Simulation summary

Task: estimate the DFT-PBE result for Li2ScPd in F-43m.
Answer: mean atomic volume 16.9 Å³/atom

Task: estimate the DFT (r2SCAN) result for beta1-Mg3In.
Answer: formation enthalpy -0.11 eV/atom

Task: estimate the DFT (r2SCAN) result for cubic ScNi4Hg in #216.
Answer: shear modulus G 77 GPa and elastic modulus 200 GPa

Task: estimate the r²SCAN+U result for orthorhombic Co2AlO4 in #74.
Answer: density 5.23 g/cm^3 and energy relative to competing phases -3 meV/atom

Task: estimate the DFT (r2SCAN) result for double perovskite cesium sodium iron chloride.
Answer: density 3.33 g/cm^3, energy relative to competing phases -5 meV/atom and E_coh 3.34 eV/atom

Task: estimate the DFT (r2SCAN) result for La2MgRhO6 in P21/c.
Answer: mean atomic volume 12.3 Å³/atom
In experiments on it, the volume is 12.37 Å³/atom (diffraction).

Q: What does DFT (r2SCAN) give for Yb3Au4 in R-3?
A: The formation enthalpy is -0.91 eV/atom.

Q: What does r²SCAN+rVV10 give for K2NiF4-type Rb2MgF4?
A: The density is 4.06 g/cm^3, the energy relative to competing phases is -8 meV/atom and the E_coh is 4.41 eV/atom.